When RbLiZnF6 (P312, no. 149) is calculated with BEEF-vdW, the theoretical bandgap energy is 0.00 eV.
When ordered HgS0.2Se0.8 (R3m, no. 160) is calculated with PET-OMat-S (machine-learned potential), the average volume per atom is 30.0 Å^3/atom.
When Al3GaO6 (Pc) is calculated with r²SCAN, the average nearest-neighbor distance around Ga (CN = 6) is 2.008 Å and the average nearest-neighbor distance around Al (CN = 6) is 1.927 Å.
When TiHfCN (I-4m2) is calculated with HSE06, the average volume per atom is 11.0 Å^3/atom.
Experimentally, VPd3 (I4/mmm) has a bulk modulus of 180.3 GPa (ultrasonic sound velocities at 10 MHz). We ran optB88-vdW on VPd3 (Pm-3m) and found that its incompressibility is 185 GPa.
We ran PBEsol on NaO (P6_3/mmc, no. 194) (at 4.5 GPa) and found that its minimum optical phonon frequency ω_min at the Γ point (imaginary modes negative) is 122.4 cm⁻¹, its mean high-frequency relative permittivity is 2.717, its directionally averaged long-wavelength refractive index is 1.648 and its extraordinary minus ordinary refractive index is 0.209.
When SbPO2F6 (P-1) is calculated with r²SCAN+rVV10, the ΔEf is -2.51 eV atom⁻¹.
We ran r²SCAN+D3(BJ) on Hf2TiS2Se4 (P3m1, no. 156) (-1.5% biaxial strain in the (0001) plane) and found that its DOS within ~0.2 eV of EF is 0.092 states/eV per atom, its strain-induced change in total energy is 5.170 meV/atom and its mean in-plane stress σ∥ (positive = tensile) is -2.376 GPa.
We ran HSE06 on YPd2Ge2 (I4/mmm, no. 139) (+1% uniaxial strain along [100]) and found that its theoretical bandgap energy is 0.00 eV.
When Ag2SiS3 (Cmc2_1, no. 36) is calculated with HSE06, the direction-averaged hole mass mh (harmonic mean) is 0.835 m_0.
We ran r²SCAN+D3(BJ)-ATM on ordered CdSn0.5Ge0.5As2 (I-4, no. 82) and found that its average volume per atom is 26.5 Å^3/atom.
We ran LDA on Rb2ZnCl4 (I4/mmm, no. 139) and found that its minimum optical phonon frequency ω_min at the Γ point (imaginary modes negative) is 60.11 cm⁻¹, its mean high-frequency relative permittivity is 3.152, its directionally averaged long-wavelength refractive index is 1.776 and its extraordinary minus ordinary refractive index is -0.048.
When ZnScS2 (R-3m) is calculated with AM05, the average volume per atom is 17.0 Å^3/atom.
When Sc5AlN6 (Pmmm) is calculated with r²SCAN, the length of lattice vector a is 3.132 Å, the unit-cell edge length b is 4.475 Å, the lattice parameter c is 9.400 Å, the theoretical density is 4.232 g/cm^3 and the average nearest-neighbor distance is 2.193 Å.
We ran PBEsol on Pd3Al (I4/mcm, no. 140) and found that its ΔEf is -0.65 eV atom⁻¹.
When PtZn2Al (P6_3/mmc, no. 194) is calculated with r²SCAN, the ΔEf is -0.58 eV atom⁻¹.